First-principles data

crystal & symmetry & case & functional & remark & result & measured \\
\hline
SrCu2SiSSe3 & P1 & - & r2SCAN & without LO-TO splitting & highest optical phonon frequency at Γ 477 cm-1 & - \\
IrGe & Pnma & - & optB88-vdW & - & formation energy -0.28 eV/atom & formation enthalpy = -66.2 kJ/mol, or -0.343 eV per atom (by direct synthesis calorimetry) \\
FePtNi2 & P4/mmm & - & r2SCAN & - & formation energy -0.24 eV/atom & - \\
YNiCuZn & R3m & - & PET-OMat-S (machine-learned potential) & without LO-TO splitting & highest optical phonon frequency at Γ 232 cm-1 & - \\
ZrGaAl2 & I4/mmm & - & r2SCAN & - & DOS within ~0.2 eV of EF 0.287 states/eV per atom; avg. Fermi velocity vF 7.268 10⁵ m/s & - \\
RbCuS & Cmcm & - & r2SCAN+D4 & - & formation energy -0.84 eV/atom & - \\
In2Ga4AlP7 & Imm2 & -1% uniaxial strain along [100] & r2SCAN & - & distance from gallium to the furthest atom in its first coordination sphere 2.384 Å; average transverse strain 0.235 % & - \\
Al3As2Sb & P3m1 & -1% biaxial strain in the (0001) plane & RS-DDH & - & theoretical lowest direct bandgap 1.315 eV & - \\